Calculated properties

| compound | symmetry | system | functional | remark | result | experiment |
|---|---|---|---|---|---|---|
| ZnPbP$_{2}$ | I$\bar{4}$2d | - | LDA | - | V/N 22.6 Å³ per atom | - |
| SrSnN$_{2}$O$_{8}$ | C2/m | - | PBEsol | - | V/N 11.7 Å³ per atom | - |
| MoW$_{2}$AlN$_{4}$ | P3m1 | - | PBEsol+DMFT | - | theoretical band gap E$_{g}$ 0.00 eV | - |
| MgZn$_{5}$Te$_{6}$ | P3m1 | - | PBEsol | - | theoretical direct band gap 1.274 eV | - |
| Al$_{2}$PAs | R3m | - | PET-MAD-S 1.6+D3(BJ) (machine-learned potential) | without LO-TO splitting | highest phonon wavenumber at q = 0 (without LO–TO splitting) 421 cm^-1 | - |
| SrCaGe2TeS3 | Pm | - | r2SCAN | - | avg. NN distance at the Ge site (6 neighbors) 3.014 Å | - |
| Mg$_{3}$CdTe$_{2}$S$_{2}$ | Cmm2 | - | PET-MAD-S 1.6 (machine-learned potential) | - | V/N 28.3 Å³ per atom | - |
| Cd2Sn2AsSb3 | C2 | +3% uniaxial strain along [100] | GAM | without LO-TO splitting | highest phonon wavenumber at q = 0 (without LO–TO splitting) 171 cm^-1 | - |
| SrAl$_{2}$Te$_{4}$ | I422 | - | AFQMC | - | cohesive energy 3.628 eV atom⁻¹ | - |
| ZnAl$_{2}$GeO$_{6}$ | R3 | - | r2SCAN | - | formation enthalpy -2.51 eV atom⁻¹ | - |
| CaPd$_{5}$Si | P4/mmm | - | SevenNet-l3i5 (machine-learned potential) | - | V/N 16.9 Å³ per atom | - |
| ScPt$_{2}$Ni | P4/mmm | - | WC | - | net spin moment 0.07 μB/atom | - |
| K$_{3}$H$_{2}$Cl | P$\bar{3}$m1 | - | PBEsol+D3(BJ)-ATM | - | m$_{e}$* 0.51 m_e | - |
| orthorhombic VIr | - | - | BEEF-vdW | doubtful: it includes the strain energy of another functional's geometry | formation enthalpy -0.51 eV atom⁻¹ | - |
| BaPb2Te3 | P-3m1 | - | HSE06 | - | theoretical band gap E$_{g}$ 1.77 eV | - |
| LaAu$_{2}$B$_{2}$C | I4/mmm | - | HSE06 | - | compression modulus 152 GPa | - |
| CaIn2P2 | R-3m | - | PET-OMAD-S (machine-learned potential) | - | G$_{Hill}$ 33.70 GPa; E$_{VRH}$ 84.23 GPa; C11 112.8 GPa; C12 28.83 GPa; C13 30.50 GPa; C33 100.5 GPa | - |
| CaAgSeI | R-3m | - | r2SCAN+D3(BJ) | - | V/N 28.9 Å³ per atom | - |
| GeH$_{3}$Cl | Cmc2$_{1}$ | under 3 GPa pressure | r2SCAN+D3(BJ) | - | min. optical phonon freq. at Γ (imag. as negative) 60.36 cm^-1 | - |
| NiCuC$_{4}$N$_{4}$ | Cmcm | - | BEEF-vdW | doubtful: it relaxed to a cell whose proportions differ from the given one's by over 8% | formation enthalpy 0.35 eV atom⁻¹ | - |
| SnHfO$_{3}$ | R3m | (0001) in-plane biaxial strain of -3% | r2SCAN | - | theoretical band gap E$_{g}$ 3.18 eV | - |
| ZrPtGe | F$\bar{4}$3m | (001) in-plane biaxial strain of -4.5% | PBEsol | - | V/N 18.5 Å³ per atom | unstrained ZrPtGe (Pnma): volume 16.91 Å³/atom (295 K, diffraction) |
| Mg$_{3}$Ni$_{5}$PdSb$_{3}$ | Imm2 | - | r2SCAN | - | V/N 14.8 Å³ per atom | - |
| BeHF | I2$_{1}$2$_{1}$2$_{1}$ | (100) in-plane biaxial strain of -3% | PET-MAD-S 1.6 (machine-learned potential) | - | ΔE vs. the undeformed cell 4.107 meV atom⁻¹; mean in-plane normal stress in the tension-positive convention -2.184 GPa | - |
| Li$_{2}$ZnF$_{4}$ | I4/mmm | - | B3PW91 | - | theoretical direct band gap 7.999 eV | - |
| InGaS3 | Cmc21 | -0.75% biaxial strain in the (010) plane | rVV10 | - | min. optical phonon freq. at Γ (imag. as negative) 39.20 cm^-1 | - |
| Mo2RuIr5Al4 | I4/mmm | +1.6% uniaxial strain along [100], other dimensions held | PET-MAD-S 1.6 (machine-learned potential) | without LO-TO splitting | highest phonon wavenumber at q = 0 (without LO–TO splitting) 385 cm^-1 | - |
| KRhO$_{2}$ | R3m | - | r2SCAN | - | V/N 12.8 Å³ per atom | - |
| BaPbF6 | R-3 | +6.75% shear strain between [1-100] and [0001] | HLE17 | - | theoretical direct band gap 3.983 eV | - |
| Cu2Al3 | P-3m1 | +2% uniaxial strain along [11-20] | PET-MAD-S 1.6 (machine-learned potential) | without LO-TO splitting | highest phonon wavenumber at q = 0 (without LO–TO splitting) 361 cm^-1 | - |
| BaSrO$_{4}$ | Cmmm | (100) in-plane biaxial strain of +0.5% | MACE-MPA-0 (machine-learned potential) | - | V/N 16.3 Å³ per atom | - |
| B2 CoAl | Pm-3m | +2% biaxial strain in the (111) plane | LDA | - | density of electronic states g(E) within roughly 0.2 eV on either side of the Fermi level 0.503 states/eV per atom; avg. Fermi velocity v$_{F}$ 3.059 10⁵ m/s; ΔE vs. the undeformed cell 12.65 meV atom⁻¹; mean in-plane normal stress in the tension-positive convention 8.781 GPa | - |